Simulation summary

| Compound | Symmetry | System | Theory | Remark | Result | expt. |
|---|---|---|---|---|---|---|
| Ga3P2As | P-3m1 | - | DFT-PBEsol | - | density of states within about 0.2 eV of the Fermi level 0.439 states/eV per atom | - |
| CdI2-type hafnium diselenide | - | -1.5% biaxial strain in the (0001) plane | PET-OMat-S+D3(BJ) (machine-learned potential) | - | volume 24 Å³ per atom | - |
| orthorhombic ordered Hf0.5Ti0.5Ge | Cmmm, #65 | - | PET-MAD-S 1.6 (machine-learned potential) | without LO-TO splitting | highest zone-center phonon 266 cm⁻¹ | - |
| AsSbSe2Te | - | 2D sheet | DFT-PBEsol | doubtful | electron affinity 4.7 eV | - |
| trigonal Sc3C2F | P-3m1, #164 | - | TASK | - | electron effective mass 0.50 electron masses | - |
| monoclinic SiCO4 | C2, #5 | - | PBE0@PBE | - | calculated smallest direct gap 7.842 eV | - |
| Ni2AgCuPd2 | Amm2 | - | DFT (LDA) | - | density of states within about 0.2 eV of the Fermi level 1.237 states/eV per atom; spin polarisation near the Fermi level -50.59 %; largest spin moment on one atom 0.544 μB | - |
| orthorhombic GaB3Sb4 | Amm2, #38 | - | DFT-r2SCAN | doubtful: so small a gap may close between the k-points | calculated band gap 0.1 eV | - |
| NbOS | Cmmm | at 8 GPa | MACE-MPA-0 (machine-learned potential) | - | volume 15 Å³ per atom | - |
| cubic HfV | Pm-3m, #221 | - | DFT-r2SCAN | not the ground state | density of states within about 0.2 eV of the Fermi level 0.578 states/eV per atom; mean Fermi velocity 4.110 10⁵ m/s; spin polarisation near the Fermi level -57.27 %; largest spin moment on one atom 2.041 μB | - |
| trigonal WMoCSi | P3m1, #156 | - | DFT-r2SCAN | - | density of states within about 0.2 eV of the Fermi level 0.314 states/eV per atom; mean Fermi velocity 4.616 10⁵ m/s | - |
| hexagonal SmCo4B | P6/mmm, #191 | - | DFT-PBE | - | volume 13 Å³ per atom | - |
| hexagonal hafnium silicate | P-6m2, #187 | -1.5% biaxial strain in the (0001) plane | DFT-PBEsol | - | electron effective mass 0.66 electron masses | - |
| cubic NaMoC3 | Pm-3m, #221 | on the lattice of NaMoO3 | DFT (LDA) | - | elastic constant C11 585.4 GPa; elastic constant C12 87.34 GPa; elastic constant C44 -18.63 GPa | - |
| ScAgTi2O6 | I-42m | - | DFT-PBE | - | formation energy -2.6 eV per atom | - |
| orthorhombic CsCdI2Br | Pmmm, #47 | -1.2% uniaxial strain along [010] | DFT-PBEsol | - | longest distance from Cs to its first shell of neighbours 4.821 Å; mean transverse strain 0.339 % | - |
| Cs2CuSbF6 | P4/mmm | - | PBE0 | - | calculated smallest direct gap 2.310 eV | - |
| monoclinic Fe2CoPdNi4 | C2/m, #12 | -0.75% uniaxial strain along [010] | DFT-PBE | - | volume 12 Å³ per atom | - |
| rhombohedral Ca2TiSnO6 | R3m, #160 | - | DFT-PBE | - | hole mass (harmonic mean over directions) 1.256 m_e | - |
| trigonal TiSnTaS6 | P3m1, #156 | +2% biaxial strain in the (0001) plane, other dimensions held | PBE+D3(BJ) | - | density of states within about 0.2 eV of the Fermi level 0.313 states/eV per atom; energy relative to the unstrained cell 8.036 meV/atom; mean in-plane stress, positive in tension 3.430 GPa | - |
| trigonal ordered HgS0.5Se0.5 | P3m1, #156 | - | DFT (LDA) | - | volume 26 Å³ per atom | - |
| monoclinic ordered Ge0.2Si0.8 | Cm, #8 | +1% biaxial strain in the (100) plane, other dimensions held | DFT-PBE | - | calculated band gap 0.5 eV | Ge0.2Si0.8 (alloy, amorphous): optical gap = 1.62 eV (film, hydrogenated (a-Si1-xGex:H), glow discharge) |
| Ni3Au | R-3m | +2.25% shear strain between [1-100] and [11-20] | DFT-PBEsol | - | mean distance to the nearest neighbour 2.463 Å; shortest distance from Ni to its first shell of neighbours 2.413 Å; longest distance from Ni to its first shell of neighbours 2.713 Å | - |
| rhombohedral Zr2IrAuSn2 | R3m, #160 | - | GW (G₀W₀@PBE) | - | calculated smallest direct gap 1.717 eV | - |
| Sb2Cr4O11 | C2/m | - | DFT-r2SCAN | - | calculated gap between filled and empty bands at the mesh's k-points, which can be wider than the band gap (0 if under 0.1 eV) 0.00 eV | - |
| tetragonal Li5AlN2Te | P4/mmm, #123 | - | PET-OMat-S (machine-learned potential) | - | bulk modulus 39 GPa | - |
| MgTiTa2O8 | P2 | - | DFT-PBEsol | without LO-TO splitting | highest zone-center phonon 838 cm⁻¹ | - |
| trigonal Re4SSeTe6 | P3m1, #156 | - | DFT-PBEsol | doubtful | magnetic moment 0.1 μB per atom | - |
| rhombohedral Cu4CrMn3O8 | R-3m, #166 | - | PBE+U | - | calculated gap between filled and empty bands at the mesh's k-points, which can be wider than the band gap (0 if under 0.1 eV) 0.00 eV | - |
| L12 TaIr3 | Pm-3m, #221 | +0.75% biaxial strain in the (001) plane | SCAN | - | volume 14 Å³ per atom | unstrained TaIr3 (Pm-3m): volume = 14.70 Å³/atom (diffraction) |
| TiCrCSi | R3m | at 6 GPa | revTPSS | - | density of states within about 0.2 eV of the Fermi level 0.932 states/eV per atom; mean Fermi velocity 2.351 10⁵ m/s | - |
| monoclinic ZrSi3O8 | C2/m, #12 | - | GLLB-SC | - | calculated smallest direct gap 6.101 eV | - |